Formula	Space group	System	experiment	Method	Remark	Result
Mg3LaY2Ir3	Amm2	(010) surface, 6.3 Å film	-	vdW-DF-C09	doubtful: it includes the strain energy of another functional's geometry	surface energy per unit area 1.73 J/m²
Ta₂NbRu(1 1 0) surface	Fm3̄m, no. 225	13.5 Å slab	-	DFT-LDA	-	workfunction 4.69 eV
Na₄AgI₅(112̄0) surface	R3̄m, no. 166	4.5 Å slab	-	HSE12	-	VBM depth below vacuum 6.38 eV
InGa₃N₂As₂(112̄0) surface	R3m, no. 160	7.2 Å slab	-	DFT (PBEsol)	-	E_vac − E_CBM 4.44 eV
Ru6Pt	R-3m	(10-11) surface, 9.3 Å film	-	SCAN+rVV10	-	workfunction 4.82 eV
Cu4Rh2TiAl5	I4/mmm	-	-	MACE-MPA-0 (machine-learned potential)	-	ΔEf -0.52 eV per atom
ZrMnPt₂(1 0 0) surface	I4/mmm, no. 139	8.0 Å slab	-	DFT (r2SCAN)	-	surface energy per unit area 1.79 J/m²
TiSnPtS₄Se₂	Cm, no. 8	-	-	HSE06+D3	-	calculated VBM–CBM gap 1.44 eV
Sc₂IrBiO₈	Cmmm, no. 65	neutral iridium on the scandium site (Ir_Sc), supercell size: 24 atoms, reference: pure elements	-	BLYP	not the ground state; doubtful: it includes the strain energy of another functional's geometry	E_f 6.79 eV
YSc₂In₂N₅(1 1 0) surface	I4/mmm, no. 139	9.3 Å slab	-	DFT (r2SCAN)	-	avg. NN distance rNN 2.249 Å; distance between the top and bottom atomic planes of the slab 7.321 Å; minimum atomic pair distance r_min 2.158 Å
ZnGeP2	C2	-	ZnGeP2 (I-42d): bulk modulus 79 GPa (energy-dispersive x-ray diffraction in a diamond anvil cell)	DFT (r2SCAN)	-	K0 85 GPa
Ru₅NiAl₆	P4/mmm, no. 123	iron incorporated on the ruthenium sublattice (Fe_Ru) (site 3 of 3), 1/20 substitution	-	PET-OMat-S (machine-learned potential)	-	substitution energy E_sub 0.68 eV
In3NPAs	Cm	S substituting for P (site 1 of 2), 1 in 6	-	DFT (r2SCAN)	-	substitution energy E_sub -0.37 eV
Cu2CdGeS4	I-42m	-	Cu2CdGeS4 (orthorhombic wurtzite-like, Pmn21): band gap 2.05 eV (quoted from earlier experiment)	hybrid DFT (HSE06)	-	calculated VBM–CBM gap 1.64 eV
TaNb2WS8	Imm2	-	-	optB88-vdW	-	mean density of states in a window of roughly ±0.4 eV centred on EF 0.573 states/eV per atom
Zn₄S₃Se	R3m, no. 160	mercury incorporated on the zinc sublattice (Hg_Zn) (site 3 of 4), 1/16 substitution	-	PBEsol+D3	-	calculated largest spacing between adjacent energy levels near the Fermi level 1.317 eV; calculated ε(lowest unoccupied) − ε(highest occupied) 1.317 eV
Cu₄ZnHgGe₂Se₆Te₂	Amm2, no. 38	-	-	DFT (r2SCAN)	-	ΔEf -0.29 eV per atom
As₃Se₄	R3̄m, no. 166	2D sheet, number of layers: 2	-	rev-vdW-DF2	doubtful	mean density of states in a window of roughly ±0.2 eV centred on EF 0.382 states/eV per atom
LaY₄(101̄1) surface	R3̄m, no. 166	9.2 Å slab	-	r2SCAN+SOC	-	mean density of states in a window of roughly ±0.2 eV centred on EF 1.885 states/eV per atom
Zr₂TiN₂(0 1 0) surface	C2/m, no. 12	4.6 Å slab	-	PET-OMAD-S (machine-learned potential)	-	surface energy per unit area 1.61 J/m²
In₇Al	Fm3̄m, no. 225	cadmium incorporated on the indium sublattice (Cd_In) (next to 12 In), 1/28 substitution	-	hybrid DFT (HSE06)	doubtful	mean density of states in a window of roughly ±0.4 eV centred on EF 0.525 states/eV per atom
Li₂IrI₅Br	Cm, no. 8	-	-	r2SCAN+D3(BJ)	-	mass density 5.623 g cm⁻³; avg. NN distance rNN 2.635 Å; cell length a 7.072 Å; length of lattice vector b 11.95 Å; lattice constant c 6.444 Å; lattice parameter β (conventional cell) 93.07 degrees
Nb₂MoSe₆	C2/m, no. 12	2D sheet, 1-layer slab	-	PET-OMAD-S (machine-learned potential)	doubtful: it includes the strain energy of another functional's geometry	ΔEf -0.75 eV per atom
MnPdO₄	-	chlorine incorporated on the oxygen sublattice (Cl_O) (next to 2 Mn and 1 Pd) in a sheet, 1/24 substitution	-	r2SCAN+rVV10	not the ground state; doubtful	VBM depth below vacuum 6.45 eV